Calculated properties

* SnAg2BeTe3Se [P1]: HSE cell volume per atom 28.8 Å3/atom
* ZrLa2SrO6 [R3]: GGA-PBEsol cell volume per atom 15.7 Å3/atom
* α-cristobalite GeO2 [P41212], +1% biaxial strain in the (110) plane: PET-OMAD-S (machine-learned potential) cell volume per atom 15.0 Å3/atom; vs experiment: unstrained GeO2 (P42/mnm): volume 9.21 Å³/atom (diffraction)
* HgZr2Mg2 [I4/mmm]: GGA-PBEsol cell volume per atom 21.3 Å3/atom
* CaTe3 [Aea2]: GGA-PBEsol cell volume per atom 31.6 Å3/atom
* NiTeSe [P3m1]: OFR2 cell volume per atom 19.8 Å3/atom
* Ag2GeCdCl6 [R3]: r²SCAN cell volume per atom 24.3 Å3/atom
* Cd4Se3Te [Pmm2]: Stillinger-Weber (force field) cell volume per atom 29.2 Å3/atom
* AlAg5 [P4/mmm], P = 3 GPa: EAM (force field) cell volume per atom 16.5 Å3/atom
* CdPt3 [Cmmm]: HSE cell volume per atom 15.9 Å3/atom
* Sn5S2Se3 [I4/mmm]: MACE-MPA-0 (machine-learned potential) cell volume per atom 26.7 Å3/atom
* Ag5MgSr [I-4m2]: r2SCAN+D3(BJ)-ATM cell volume per atom 20.3 Å3/atom
* Pd2ScSi2 [I4/mmm]: HISS cell volume per atom 15.8 Å3/atom
* cadmium(II) telluride, uniaxial [110] strain of -1.6%: r²SCAN cell volume per atom 35.1 Å3/atom; vs experiment: unstrained CdTe (F-43m): volume 34.01 Å³/atom (diffraction)
* titanium disulphide [P6_3mc], biaxially strained by +1.6% in the (0001) plane: HSE06+D3(BJ) cell volume per atom 18.7 Å3/atom; vs experiment: unstrained TiS2 (C2/m): volume 39.12 Å³/atom (diffraction)
* IrLaCa2Sr [P4/mmm]: MS-B86bl cell volume per atom 38.1 Å3/atom